Computed values

compound  symmetry  case  functional  computed VBM–CBM gap [eV]  observed
cubic Ba$_{2}$BiTaO$_{6}$  -  +1% uniaxial strain along [001]  HSE06@PBE  3.86  Ba2BiTaO6 (R-3): band gap = 3.2 eV (film, 40 nm, optical absorption)
monoclinic In$_{3}$GaN$_{4}$  C2/m, No. 12  -  HSE06@PBE  1.20  -
tetragonal Ba$_{4}$HfSnZr$_{2}$O$_{12}$  P4/mmm, No. 123  -  PBEsol  3.32  -
tetragonal Pb$_{2}$ZrTiO$_{6}$  P4mm, No. 99  -  HSE06  2.98  -
WS2  P63/mmc  +3.6% biaxial strain in the (0001) plane  HSE06  1.00  unstrained WS2 (2H, P63/mmc): band gap = 1.4 eV (bulk, indirect)
trigonal ZnS  P3m1, No. 156  -3.6% uniaxial strain along [0001]  RPBE  2.64  unstrained ZnS (β, zincblende, F-43m): band gap = 3.84 eV
Al$_2$InGaN$_4$  P4/mmm  P = 2 GPa  HSE06@PBE  2.44  -
tetragonal CaSrHf$_{2}$O$_{6}$  P4/mmm, No. 123  at 12 GPa  HSE06@PBE  5.69  -